DFT results

## RbGeI3 (No. 221), at 1 GPa
HSE06@PBE results
theoretical min. direct gap: 0.941 eV

## Fe3Ni2 intermetallic (No. 123), -1.2% biaxial strain in the (001) plane
EAM (force field) results
elastic strain energy: 1.059 meV per atom
mean in-plane stress (negative in compression): -1.417 GPa

## MoNi (P4/mmm)
MACE-MPA-0 (machine-learned potential) results
incompressibility: 239 GPa

## Re3B (rhenium boride) (No. 63), +1% uniaxial strain along [010]
DFT (PBE) results
a-axis lattice constant: 2.895 Å
b-axis length: 9.489 Å
unit-cell edge length c: 7.316 Å
crystallographic density D_x: 18.82 g/cm^3
mean nearest-neighbor separation: 2.240 Å
shortest Re nearest-neighbour distance: 2.225 Å
measured: Re3B (Cmcm): a = 2.89, b = 9.313, c = 7.258 Å (diffraction, on the paper's own axes); unstrained Re3B (Cmcm): density = 19.355 g/cm³ (X-ray)

## ScTaSb2Cl2 (No. 10)
PBE+rVV10L results
average DOS within approximately ±0.2 eV of the Fermi level: 0.497 states/eV per atom

## xenotime YPO4 (No. 141)
MACE-MPA-0 (machine-learned potential) results
enthalpy of formation: -3.2 eV per atom

## rutile TiO2 (P42/mnm), +5.4% shear strain between [110] and [001]
WC results
remark: doubtful
electron band mass: 0.83 m0
measured: unstrained TiO2 (anatase, I41/amd): electron mass = 1 m_e (single crystal)

## HfZrN (hafnium zirconium nitride) (No. 65)
r2SCAN meta-GGA results
remark: without LO-TO splitting
highest phonon wavenumber at q = 0 (without LO–TO splitting): 554 cm^-1

## ordered Al0.5InGa0.5O3 (No. 146)
PBE+D3(BJ) results
theoretical min. direct gap: 2.236 eV

## InTe (indium telluride) (No. 160), on the lattice of InSe
PBE+D3(BJ) results
lowest optical phonon frequency at Γ (imaginary shown as negative): 35.56 cm^-1

## GeCO4 (P2)
WC results
remark: doubtful
hole conductivity effective mass (directional harmonic mean): 3.528 m0

## ordered Hf0.5Zr0.5Si0.5Ge0.5Te4, 2D sheet, +2% uniaxial strain along a shortest lattice vector
HSE06@PBE results
electron affinity χ: 3.8 eV